Simulation summary

Crystal, Space group, System, Functional, Remark, Result, experiment
titanium disulfide, Cm, -, r2SCAN+D3(BJ), -, volume 19.1 Å³/atom, TiS2 (C2/m): volume 39.12 Å³/atom (diffraction)
alpha-sodium aluminate, -, -, CAM-B3LYP, -, median energy of the optical transitions 17.97 eV, -
BiSAt, P2_1/m, +1.5% uniaxial deformation along [100], DFT (LDA), -, lowest optical phonon at the zone centre (negative if imaginary) 35.78 cm⁻¹, -
strontium pyrotantalate, Cmcm, applied [100]–[001] shear of +3.38%, mBEEF, -, theoretical smallest direct gap 3.336 eV, unstrained Sr2Ta2O7 (Cmcm): band gap 4.6 eV (powder)
AcScWO6, P312, -, optB88-vdW, -, volume 14.6 Å³/atom, -
SrPt2Zn3, P6/mmm, -, DFT-r2SCAN, -, volume 18.3 Å³/atom, -
N2H8AtCl, F-43m, under 6 GPa, DFT-PBEsol, -, volume 9.7 Å³/atom, -
Ti3W2Zn, Cmmm, -, DFT-PBEsol, -, energy of formation -0.06 eV/atom, -
lanthanum yttrium oxide, P2/m, -, DFT-r2SCAN, -, energy of formation -3.73 eV/atom, -
AuPbBi, F-43m, -, DFT-HSE06, -, energy of formation -0.05 eV/atom, -
aluminum arsenate, I4_1md, -, DFT-HSE06, doubtful: it includes the strain energy of another functional's geometry, energy relative to the I-4 structure 52.74 meV/atom, -
GaAl3BAs5, R3m, -, GFN1-xTB (tight binding), -, lowest optical phonon at the zone centre (negative if imaginary) 29.61 cm⁻¹, -